Calculated properties

Within MS2, rocksalt VO is found to have a spin moment per V atom of 1.99 μB. Measurements on GaV4S8 (R3m) find an ordered moment of 0.3 μB (for V, the larger of two sites' moments, at 1.5 K, by neutron diffraction, on a powder). Within PBE, GaV4S8 in F-43m is found to have a spin moment per V atom of 1.06 μB. calcite-type VBO3 was studied in r2SCAN+D3, where its spin moment per V atom equals 1.59 μB. Within rev-vdW-DF2, VRu2Ge in Fm-3m, cubic is found to have a spin moment per V atom of 0.95 μB. Within vdW-DF2, 1T-VSe2 is found to have a spin moment per V atom of 1.17 μB. VAu2 in Cmcm was studied in vdW-DF-cx, where its spin moment per V atom equals 1.79 μB. MoPt2-type Pt2V was studied in r2SCAN+D4, where its spin moment per V atom equals 1.06 μB. As measured, VPt3 (phase not stated) has an ordered moment of 1 μB (for V, 1.7 K, atomically ordered). D022 VPt3 in I4/mmm was studied in PBE, where its spin moment per V atom equals 0.86 μB and its spin moment per Pt atom equals 0.05 μB. Co3V in P63/mmc, hexagonal was studied in revPBE+D3, where its spin moment per V atom equals 0.00 μB and its spin moment per Co atom equals 0.00 μB. Within BEEF-vdW, NaV2O4 in C2/c is found to have a spin moment per V atom of 1.16 μB. V4KO10 in Cmcm, orthorhombic was studied in vdW-DF-cx, where its spin moment per V atom equals 0.00 μB. V5Ge3 in I4/mcm, tetragonal was studied in MS2, where its spin moment per V atom equals 0.53 μB. Sr2(VO)3(SeO3)5 in Pnma was studied in r2SCANh, where its spin moment per V atom equals 0.71 μB. VCl3 in R-3, rhombohedral was studied in vdW-DF-cx, where its spin moment per V atom equals 1.69 μB. Cr3Si-type V3Ge was studied in SCAN, where its spin moment per V atom equals 0.13 μB. layered VLiO2 in R-3m, rhombohedral was studied in vdW-DF2, where its spin moment per V atom equals 1.34 μB. Magnéli phase V5O9 in P-1, triclinic (geometry optimized at the r²SCAN+U level) was studied in r2SCAN with its own U and V, where its spin moment per V atom equals 1.54 μB. Magnéli phase V4O7 was studied in BEEF-vdW, where its spin moment per V atom equals 1.32 μB.